With GGA-PBE, we obtain for monoclinic ZrBr (zirconium(I) bromide) [C2/m] a crystal density of 5.56 g/cm³, a formation energy ΔEcp relative to the most competing phases of 157 meV per atom, a cohesive energy of 4.65 eV atom⁻¹ and a density of states at the Fermi level of 0.56 per eV per atom.
With r²SCANh, we obtain for tetragonal Lu₂SeF₄ [P4₂/mnm] a volume per atom of 13 A^3/atom.
With r²SCAN+rVV10, we obtain for orthorhombic CsNO₂ (caesium nitrite) [Imm2] (no spin) a volume per atom of 25 A^3/atom.
Calculations on cubic KMoO₃ [Pm3̄m] (compare: mixture) with LDA yield a DFT-LDA bandgap Eg of 0.00 eV.
Calculations on trigonal RbFe(SeO₄)₂ [P3̄] with r²SCAN+U yield a site magnetic moment (max.) of 4.05 μB, a magnetisation μ0M of 0.00 T and an energetic preference for ferromagnetism over the lowest-lying alternative ordering of -1 meV per magnetic atom.
Calculations on ThTiO4 [I41/amd] (gap: HSE06, wavelength: 589, thickness: 500) with r²SCAN with independent particles and HSE06's gap, at 589 nm yield a n at 589 nm (for ħω < direct Eg) of 2.02 and a Δn at 589 nm (for hν < direct Eg) of 0.159.
With r²SCAN, we obtain for CsCl-type potassium iodide a volume per atom of 40 A^3/atom. Measurements on KI (Fm-3m) find a volume of 44.09 Å³/atom (diffraction).
With r²SCAN+rVV10, we obtain for rhombohedral MnVS₂ [R3m] a site magnetic moment (max.) of 3.91 μB, a magnetisation μ0M of 0.00 T and an energetic preference for ferromagnetism over the lowest-lying alternative ordering of -259 meV per magnetic atom.
Calculations on monoclinic MnSb₂Se₄ [C2/m] with r²SCAN yield a crystal density of 5.31 g/cm³, a formation energy ΔEcp relative to the most competing phases of -4 meV per atom and a cohesive energy of 3.11 eV atom⁻¹.
With r²SCAN+rVV10, we obtain for Li6Co3I14 [P2/m] a crystal density of 4.23 g/cm³, a formation energy ΔEcp relative to the most competing phases of 64 meV per atom and a cohesive energy of 2.70 eV atom⁻¹.
With r²SCAN, we obtain for Cu2Ni3O5 [R-3m] a site magnetic moment (max.) of 1.57 μB, a magnetisation μ0M of 0.00 T, an abs(P(EF)) of 100 % and an energetic preference for ferromagnetism over the lowest-lying alternative ordering of -60 meV per magnetic atom.
With GGA-PBE, we obtain for monoclinic Ce₄B₂N₅ [C2/m] a site magnetic moment (max.) of 0.37 μB, a magnetisation μ0M of 0.13 T, an abs(P(EF)) of 41 % and an energetic preference for ferromagnetism over the lowest-lying alternative ordering of 1 meV per magnetic atom.
Calculations on triclinic Mn₄FeCr₃F₂₀ [P1̄] (transition: Curie) with r²SCAN+U fit to orders yield a Curie temperature TC in the mean-field approximation (energy-mapping method) of 179 K and a θCW (fit to energies of magnetic configurations) of -108 K.
Calculations on WBS [P-3m1] with r²SCAN+rVV10 yield a magnetization M of 0.0 μ_B/atom.
With HSE, we obtain for TlPO4 [Cmcm] a HSE06 bulk modulus of 75 GPa, a G_HSE06 of 37 GPa and a modulus of elasticity (HSE06) of 95 GPa.
Calculations on orthorhombic TiVO₄ [Pmn2₁] with r²SCAN yield a shear modulus of 101 GPa and an elastic modulus of 263 GPa.